First-principles data

RbAgO in I4/mmm by PBE+D4 → cell volume per atom 24.9 Å3/atom; vs expt.: volume = 23.74 Å³/atom (diffraction)
Mo2Nb3N5 in C2/m by PET-OMat-S (machine-learned potential) (remark: without LO-TO splitting) → highest phonon wavenumber at q = 0 (without LO–TO splitting) 639 cm^-1
PtPdTe2 in P-3m1 by MACE-MPA-0 (machine-learned potential) → K0 107 GPa
Al2IrRh in P4/mmm by LDA (VWN) → DOS near EF (about ±0.2 eV) 0.277 states/eV per atom, Fermi velocity averaged over the Fermi surface 4.484 10⁵ m/s
Mg2AsBr in R3m, at 2 GPa by DFT (LDA) → calculated band gap 0.00 eV
CdIn in Pm-3m by DFT-PBE → density ρ 7.274 g/cm3, mean nearest-neighbor separation 3.230 Å, cell parameter a 3.729 Å, minimum pair distance r_min around In sites 3.230 Å
wurtzite BP by WC → K0 171 GPa; vs expt.: BP (F-43m): bulk modulus = 173 GPa
Cu2Sb2Te5 in P-3m1 by DFT (LDA) (remark: doubtful: it includes the strain energy of another functional's geometry) → enthalpy of formation -0.02 eV/atom